Calculated properties

According to r2SCAN, strontium hexafluorosilicate (No. 148) has a V/N of 13.7 Å3/atom.
At the r2SCAN level, MnFe6Al3 (No. 11) shows a V/N of 12.5 Å3/atom.
Experimentally, MnAs (Pnma) has a volume of 16.73 Å³/atom (diffraction). At the r2SCAN level, manganese arsenide (No. 198) (NSP calculation) shows a V/N of 13.0 Å3/atom.
At the r2SCAN level, WSi (No. 221) shows a V/N of 14.0 Å3/atom.
According to r2SCAN, Y2Cu5Bi (No. 25) (NSP calculation) has a V/N of 18.7 Å3/atom.
At the r2SCAN level, Mg3ScN3 (No. 166) shows a V/N of 12.7 Å3/atom.
At the r2SCAN level, GdIn3O6 (Ibca) shows a V/N of 13.8 Å3/atom.
According to r²SCAN+rVV10, CdAlSbSe (No. 29) has a V/N of 28.5 Å3/atom.